r2SCAN run on Ga7InGd24O48 (space group No. 8) (remark: the magnetic order is undecided) finished: magnetic moment = 0.0 μ_B/atom
r2SCAN run on Ru3Sr2O8 (space group No. 12) finished: bulk modulus B = 127 GPa
r2SCAN with independent particles and HSE06's gap, at long wavelengths run on Be2Si2AsP3 (space group No. 5), gap: HSE06, wavelength: 589, thickness: 500 finished: zero-frequency IPA refractive index n(0) = 2.95, static birefringence Δn (IPA) = 0.023
r2SCAN run on Ni7Ru (space group Fm-3m) finished: formation energy = 0.1 eV/atom
r2SCAN run on titanium phosphide (TiP) (space group No. 194), (10-10) facet finished: r2SCAN molecular adsorption energy of NH3 = -1.09 eV
r2SCAN run on Al2Zn2La (space group No. 139) finished: atomic volume = 20 Å^3/atom; vs experimental value: volume = 20.29 Å³/atom (diffraction)
HSE06 run on TaIn31S32 (space group No. 8) finished: computed energy gap = 0.9 eV
r2SCAN+U run on Ti16Fe12CdCa3O48 (space group No. 146) finished: atomic volume = 10 Å^3/atom
r2SCAN run on lithium ruthenate (Li2RuO3) (space group No. 12) (remark: the magnetic order is undecided) finished: magnetic moment = 0.0 μ_B/atom
r2SCAN run on Pd2BaS4 (space group No. 11) finished: magnetic moment = 0.0 μ_B/atom
r2SCAN run on AlTa3C(010) (space group No. 63) finished: surface energy per unit area = 2.6 J m-2
RPA, on RPBE's structures run on Ru3Ni3Ce2B4(001) (space group No. 10) finished: ΔE_ads of CO at the RPA level = -1.84 eV
HSE06 run on InRbH2 (space group No. 63) finished: computed energy gap = 1.5 eV
r2SCAN run on K3GaSe3 (space group P21/c) finished: mass density = 3.21 g/cm3, decomposition energy (negative if stable) = -19 meV per atom, atomization energy per atom = 3.13 eV/atom
r2SCAN run on ReCaN3(110) (space group No. 15) finished: surface energy per unit area = 0.7 J m-2
r2SCAN, against HSE06's band edges run on lutetium tantalate (LuTaO4) (space group No. 13), sodium substituting for lutetium finished: distance of the deepest charge transition level from the closer band edge = 1.12 eV